Relaxed structures from a DFT study of GaSb (F-43m) with Se on 3.12% of the Sb sites (5.5×10²⁰ cm⁻³); periodic array of neutral dopants, at the undoped r2SCAN+rVV10 lattice

They can include metastable forms, forms that only their symmetry keeps from distorting, and reference structures, such as a clean host or a free molecule. Many lattices were held, and may come from another functional.

A doped cell (32 Ga, 31 Sb and 1 Se atoms), relaxed in r2SCAN on the undoped crystal's lattice:
64
Lattice="12.2093 0 0 0 12.2093 0 0 0 12.2093" pbc="T T T"
Ga 6.116 0 0.003
Ga 9.169 3.042 0.002
Ga 3.058 3.058 0.004
Ga 0.002 6.095 0.002
Ga 6.102 6.108 0.002
Ga 9.151 9.153 0.004
Sb 1.543 1.511 1.514
Sb 7.637 1.526 1.529
Sb 4.583 4.58 1.529
Sb 10.685 4.575 1.528
Sb 1.514 7.64 1.516
Sb 7.63 7.627 1.529
Sb 4.571 10.696 1.516
Sb 10.7 10.667 1.513
Ga 9.168 -0.001 3.046
Ga 0.001 3.044 3.045
Ga 3.056 6.108 3.048
Ga 6.102 9.153 3.048
Ga 3.056 0 3.061
Ga 6.108 3.051 3.055
Ga 9.159 6.102 3.055
Ga 0.001 9.155 3.061
Sb 4.582 1.525 4.583
Sb 10.685 1.526 4.577
Sb 1.529 4.575 4.581
Sb 7.633 4.577 4.579
Sb 4.582 7.628 4.577
Sb 10.685 7.629 4.582
Sb 1.529 10.682 4.58
Sb 7.635 10.681 4.581
Ga 0.001 0.001 6.098
Ga 3.057 3.042 6.115
Ga 9.158 3.052 6.104
Ga 0.001 6.11 6.113
Ga 6.108 6.102 6.105
Ga 3.057 9.153 6.098
Ga 9.168 9.154 6.114
Ga 6.099 12.208 6.113
Sb 1.514 1.51 7.647
Sb 7.63 1.526 7.63
Sb 4.582 4.574 7.631
Sb 10.684 4.58 7.631
Sb 1.543 7.643 7.645
Sb 7.637 7.628 7.631
Sb 4.568 10.666 7.646
Sb 10.699 10.697 7.646
Ga 9.15 0.001 9.156
Ga 6.099 3.043 9.157
Ga 0 3.059 9.156
Ga 3.055 6.095 9.157
Ga 9.167 6.111 9.158
Ga 0.024 9.176 9.179
Ga 6.116 9.153 9.156
Ga 3.034 12.185 9.181
Sb 4.568 1.51 10.7
Sb 10.701 1.509 10.67
Sb 1.529 4.576 10.685
Sb 7.635 4.575 10.684
Sb 4.57 7.64 10.669
Sb 10.7 7.643 10.699
Se 1.533 10.677 10.688
Sb 7.634 10.681 10.685
Ga 3.042 9.168 12.197
Ga 0.028 12.184 12.188
